Formula, Symmetry, Case, experiment, Theory, Remark, Result
AlGa2PSb2, P3m1, biaxially strained by +1.5% in the (0001) plane, -, DFT-r2SCAN, -, DOS within ~0.2 eV of E_F 0.034 states/eV per atom; strain energy 4.600 meV/atom; mean in-plane normal stress in the tension-positive convention 1.870 GPa
In2GaSb3 (indium gallium antimonide), P3m1, -, -, MS2, doubtful, DOS within ~0.2 eV of E_F 0.018 states/eV per atom
anti-NiAs-type NbN, -, -, -, optB86b-vdW, -, DOS within ~0.2 eV of E_F 0.197 states/eV per atom; mean Fermi velocity ⟨v_F⟩ 4.562 10⁵ m/s
GeSi3, C2, -, -, SCAN, -, DOS within ~0.2 eV of E_F 0.059 states/eV per atom
alpha-Ge, -, -, -, DFT (LDA), -, DOS within ~0.2 eV of E_F 0.014 states/eV per atom
LaIr3Ge2 (lanthanum iridium germanide), P6/mmm, -, -, DFT-PBE, -, DOS within ~0.2 eV of E_F 0.341 states/eV per atom
FeAl, Pm-3m, -0.8% biaxial strain in the (001) plane, unstrained FeAl (Pm-3m): ordered moment 0 μB (for Fe), DFT-PBEsol, -, DOS within ~0.2 eV of E_F 1.096 states/eV per atom; mean Fermi velocity ⟨v_F⟩ 3.112 10⁵ m/s; DOS spin polarization near E_F -74.29 %; maximum local spin moment 0.751 μB
Pt3PdSiGe3, Pm, biaxially strained by -1% in the (001) plane, -, DFT-r2SCAN, -, DOS within ~0.2 eV of E_F 0.279 states/eV per atom; strain energy 2.543 meV/atom; mean in-plane normal stress in the tension-positive convention -2.317 GPa
Zn3CTe, Pmmm, with the lattice vectors of Zn3CSe, -, DFT (LDA), -, DOS within ~0.2 eV of E_F 0.181 states/eV per atom
WC-type WN, -, at 10 GPa, -, DFT (LDA), -, DOS within ~0.2 eV of E_F 0.496 states/eV per atom; mean Fermi velocity ⟨v_F⟩ 7.283 10⁵ m/s
Fe-Cu compound FeCu3, P4/mmm, -, -, DFT-r2SCAN, -, DOS within ~0.2 eV of E_F 0.535 states/eV per atom; mean Fermi velocity ⟨v_F⟩ 5.284 10⁵ m/s; DOS spin polarization near E_F -49.40 %; maximum local spin moment 2.928 μB
Ag-In-Sn compound AgIn2Sn, R3m, -, -, DFT-PBE, -, DOS within ~0.2 eV of E_F 0.420 states/eV per atom
LaIrSi3 (lanthanum iridium silicide), I4mm, biaxially strained by -2.25% in the (110) plane, -, DFT-r2SCAN, -, DOS within ~0.2 eV of E_F 0.305 states/eV per atom; strain energy 14.74 meV/atom; mean in-plane normal stress in the tension-positive convention -5.788 GPa
BaSrMo2O6 (barium strontium molybdenum oxide), P4/mmm, -, -, DFT-PBEsol, doubtful, DOS within ~0.2 eV of E_F 0.354 states/eV per atom
BaSrNb2O6 (barium strontium niobium oxide), P4/mmm, -, -, DFT-PBEsol, -, DOS within ~0.2 eV of E_F 0.260 states/eV per atom
Ti-Pt-Al compound TiPt2Al3, P-3m1, -, -, DFT-r2SCAN, -, DOS within ~0.2 eV of E_F 0.701 states/eV per atom
ZrTaC2 (zirconium tantalum carbide), R-3m, -, -, revPBE, -, DOS within ~0.2 eV of E_F 0.286 states/eV per atom; mean Fermi velocity ⟨v_F⟩ 7.236 10⁵ m/s
MoReS4 (molybdenum rhenium sulfide), P-6m2, -, -, DFT (LDA), -, DOS within ~0.2 eV of E_F 0.613 states/eV per atom; maximum local spin moment 0.002 μB
Pt6GeSi2, P-62m, -, -, PW91, -, DOS within ~0.2 eV of E_F 0.222 states/eV per atom
CdSiN2, P-6m2, with the lattice vectors of ZnSiN2, -, r²SCAN+D3(BJ), -, DOS within ~0.2 eV of E_F 0.340 states/eV per atom; mean Fermi velocity ⟨v_F⟩ 5.746 10⁵ m/s
CuAlSn2O6 (copper aluminum tin oxide), Pmm2, -, -, DFT-r2SCAN, doubtful, DOS within ~0.2 eV of E_F 0.126 states/eV per atom; DOS spin polarization near E_F -75.33 %
HfTa2NbN4 (hafnium tantalum niobium nitride), Cmmm, -, -, DFT-PBE, -, DOS within ~0.2 eV of E_F 0.385 states/eV per atom
CsCl-type RuSc, -, at 4 GPa, "RuSc (B2, Pm-3m) at ambient pressure: melting point 2473 K", DFT-PBEsol, -, DOS within ~0.2 eV of E_F 0.865 states/eV per atom; mean Fermi velocity ⟨v_F⟩ 5.455 10⁵ m/s; melting temperature 2100 K
L10 FeNi, P4/mmm, biaxially strained by +1.5% in the (001) plane, "unstrained Fe0.5Ni0.5 (alloy, Fm-3m): ordered moment 2.6 μB (for Fe, neutron diffraction and magnetometry)", AM05, -, DOS within ~0.2 eV of E_F 0.663 states/eV per atom; mean Fermi velocity ⟨v_F⟩ 4.434 10⁵ m/s; DOS spin polarization near E_F -49.23 %; maximum local spin moment 2.607 μB
Fe2CoNi, P4/mmm, -0.75% biaxial strain in the (001) plane, -, DFT-PBE, -, DOS within ~0.2 eV of E_F 1.240 states/eV per atom; mean Fermi velocity ⟨v_F⟩ 2.383 10⁵ m/s; DOS spin polarization near E_F -74.53 %; maximum local spin moment 2.757 μB; strain energy 0.197 meV/atom; mean in-plane normal stress in the tension-positive convention -0.488 GPa
Fe3CoPdNi, Amm2, "+1.5% uniaxial strain along [001], other dimensions held", -, DFT-PBEsol, -, DOS within ~0.2 eV of E_F 0.857 states/eV per atom; DOS spin polarization near E_F -58.86 %; maximum local spin moment 2.791 μB; strain energy 2.178 meV/atom; longitudinal stress in uniaxial tension (+) or compression (−) 3.803 GPa
Zr-Mn compound ZrMn2, Fd-3m, -, -, DFT-r2SCAN, doubtful, DOS within ~0.2 eV of E_F 0.790 states/eV per atom; DOS spin polarization near E_F -22.07 %; maximum local spin moment 3.074 μB
SnGe, Imm2, -, -, DFT (LDA), -, DOS within ~0.2 eV of E_F 0.125 states/eV per atom
CsCl-type AuMg, -, -, -, DFT-PBE, -, DOS within ~0.2 eV of E_F 0.280 states/eV per atom; mean Fermi velocity ⟨v_F⟩ 12.98 10⁵ m/s
Co-Ni-Cu compound Co3Ni4Cu3, P3m1, biaxially strained by -2% in the (0001) plane, -, vdW-DF, -, DOS within ~0.2 eV of E_F 0.896 states/eV per atom; DOS spin polarization near E_F -57.63 %; maximum local spin moment 1.598 μB
PbSiBi2, R3m, -, -, PW91, -, DOS within ~0.2 eV of E_F 0.416 states/eV per atom; mean Fermi velocity ⟨v_F⟩ 5.889 10⁵ m/s
TaN (tantalum nitride), P63/mmc, with the lattice vectors of MoN, -, SCAN, -, DOS within ~0.2 eV of E_F 0.249 states/eV per atom